Calculated properties

r2SCAN predicts that rock-salt ScS in Fm-3m (+2.4% uniaxial strain along [001], other dimensions held) has a product of resistivity and electron mean free path in the ab plane of 8.590 10⁻¹⁶ Ω m², a ρλ along the c-axis of 9.118 10⁻¹⁶ Ω m², a strain-induced change in total energy of 7.164 meV/atom and a uniaxial stress (tension positive) of 5.184 GPa.
When NbSiAs (P4/nmm) at ambient pressure is measured, the volume is 16.04 Å³/atom (diffraction). PBEsol gives NbSiAs in P4/nmm (under an applied pressure of 2 GPa) an atomic volume of 16 Å3/atom.